ZnMgTe2 in P-4m2, (110)-plane biaxial strain: +0.8% by HSE06@PBE => computed electronic band gap 2.19 eV
FeSrNO2 in P4/mmm, P = 2.5 GPa by PBEsol => computed electronic band gap 0.00 eV
hexagonal diamond elemental silicon, uniaxial [1-100] strain of +1%, laterally clamped by SCC-DFTB (tight binding) => computed electronic band gap 1.14 eV [expt.: unstrained Si (4-layer polytype, P63/mmc): band gap 1.2 eV (optical transmission)]
tetragonal lithium indate by PBEsol+D3(BJ) => computed electronic band gap 1.98 eV [expt.: band gap 4.0 eV (tetragonal, powder, UV-vis diffuse reflectance)]
In3Sb2As in I-4m2 by PBEsol0 (remark: doubtful: the run may have ended in a false, metastable or unconverged electronic or spin state) => computed electronic band gap 0.00 eV
GaInN2 in P3m1, (0001) biaxial strain, ε_∥ = +1.5%, ε_⊥ = 0 by HSE06@PBE => computed electronic band gap 1.37 eV [expt.: In0.5Ga0.5N (alloy, wurtzite, P63mc): band gap 1.75 eV (film, 295 K, optical absorption)]
ZrAl2MgO6 in P4/mmm by r2SCAN => computed electronic band gap 2.34 eV
Li2AgSn in F-43m by PW91 => computed electronic band gap 0.00 eV
CsCl-type RbI in Pm-3m by r2SCAN => computed electronic band gap 4.14 eV [expt.: RbI (rocksalt, Fm-3m): band gap 6.1 eV]
BiNbBr8 in C2/m, +0.75% biaxial strain in the (001) plane by LDA => computed electronic band gap 0.46 eV
TiSO5 in Pnma, [100], [001] shear strain component = +3% by PBE => computed electronic band gap 2.17 eV
wurtzite InN in P63mc by HSEsol => computed electronic band gap 0.68 eV [expt.: band gap 0.7 eV (approximate)]
Sr3GeSe4 in Pm-3m by r2SCAN => computed electronic band gap 1.19 eV
Pt2SSe3 in P21/m by PBE+D3(BJ) => computed electronic band gap 0.00 eV
Ga2AlP2Sb in Cm by HSE06@PBE => computed electronic band gap 1.34 eV
Cd2V2O7 (cadmium pyrovanadate) in C2/m, (001) biaxial strain, ε_∥ = -3.6%, ε_⊥ = 0 by HSE06 => computed electronic band gap 3.86 eV
wurtzite cadmium monosulfide in P63mc, (0001) biaxial strain, ε_∥ = +1.6%, ε_⊥ = 0 by PBE => computed electronic band gap 1.04 eV [expt.: unstrained CdS (greenockite, P63mc): band gap 2.4 eV]
TaNb3N4 in P-6m2, +0.5% biaxial strain in the (10-10) plane by PBEsol => computed electronic band gap 0.00 eV
Li2N2S3O3 in C2, uniaxially strained by +2% along [100] by r2SCAN0+D4 => computed electronic band gap 2.22 eV
Sr2SnTiO6 in Pmm2 by PBEsol => computed electronic band gap 2.24 eV
CsPbI3 (caesium lead triiodide) in P4/mbm, (001)-plane biaxial strain: -4.5% by r2SCAN => computed electronic band gap 1.27 eV
VZr2CN2 in P-3m1, with the lattice vectors of Ti2VCN2 by SCAN (remark: doubtful) => computed electronic band gap 0.00 eV
ZrSi2N4 in Pm, on the lattice of GeSi2N4 by PBE0@PBE => computed electronic band gap 3.44 eV
Bi2Na2SO3 in Imm2 by rev-vdW-DF2 => computed electronic band gap 1.54 eV
cubic cobaltosic oxide by PBE => computed electronic band gap 0.34 eV
Zn2MgO3 in P3m1 by LDA => computed electronic band gap 1.18 eV [expt.: Zn2MgO3 (alloy, P63mc): band gap 3.99 eV (film, optical transmission)]
corundum-type Ta2Mg4O9, (11-20) biaxial strain, ε_∥ = +2.4%, ε_⊥ = 0 by PBEsol => computed electronic band gap 4.21 eV
wurtzite GaAs in P63mc by HSE06@PBE => computed electronic band gap 1.21 eV [expt.: GaAs (zincblende, F-43m): band gap 1.4 eV]
Pt3Pd in P4/mmm by PBEsol => computed electronic band gap 0.00 eV
PbCdS2 in P3m1 by HSE06@PBE => computed electronic band gap 1.83 eV
SnTiBa2O6 in P4/mmm, (001)-plane biaxial strain: +2.4% by B3LYP => computed electronic band gap 4.02 eV
In5GaAl2N6Sb2 in Pm by HSE06 => computed electronic band gap 0.00 eV